Calculated properties

Compound	Symmetry	System	Theory	Result	expt.
FeNbO4	Cmmm	-	DFT-PBE	theoretical band gap Eg 0.6 eV	FeNbO4 (alloy, Pbcn): band gap 2.08 eV (photoelectrochemical spectral response)
corundum-type Ga2O3	-	-	DFT-PBEsol	calculated density 6.394 g/cm3; mean nearest-neighbour distance 1.932 Å; cell parameter a 5.006 Å; cell parameter along the c axis 13.46 Å; average distance from the Ga site to its 6 nearest neighbors 2.006 Å	density 6.48 g/cm³ (α, 293 K), a = 4.981, c = 13.433 Å (295 K, powder X-ray diffraction)
BInSb2	#156	(11-20)-plane biaxial strain: +0.8%	DFT-PBEsol	cell parameter a 4.062 Å; cell parameter along the c axis 7.199 Å; calculated density 6.011 g/cm3; mean nearest-neighbour distance 2.433 Å; shortest In–X distance (X in the first shell) 2.731 Å; distance from indium to the furthest atom in its first coordination sphere 2.818 Å	-
TiWO5	Amm2	-0.8% uniaxial strain along [010]	DFT (LDA)	density of states within about 0.2 eV of the Fermi energy 0.092 states/eV per atom; E_strain 0.903 meV/atom; uniaxial stress (tension positive) -2.576 GPa	-
μ-Co6Nb7	-	(0001) biaxial strain, ε∥ = +2%, ε⊥ = 0	PET-MAD-S 1.6 (machine-learned potential)	E_strain 15.15 meV/atom; mean in-plane normal stress in the tension-positive convention 8.330 GPa	-
Cr2F2Na2O3	#12	-	DFT-r2SCAN	magnetic moment 0.7 Bohr magnetons per atom	-
Ge2O10Zr3	#139	P = 1.5 GPa	DFT-PBE	cell parameter a 3.548 Å; cell parameter along the c axis 25.11 Å; calculated density 6.084 g/cm3; mean nearest-neighbour distance 2.158 Å; average distance from the Ge site to its 8 nearest neighbors 2.142 Å	-
Ca2N	R-3m	at 1.5 GPa	DFT-PBE	density of states within about 0.2 eV of the Fermi energy 0.312 states/eV per atom; mean Fermi velocity ⟨vF⟩ 4.444 10⁵ m/s; unscreened plasma energy averaged over polarisation directions 2.655 eV; unscreened plasma energy in the basal plane 3.173 eV; free-carrier plasma energy in the c direction 1.010 eV; orientationally averaged ρλ figure of merit 31.14 10⁻¹⁶ Ω m²	Ca2N (R-3m) at ambient pressure: plasma energy 2.78 eV (Drude-Lorentz fit to reflectivity)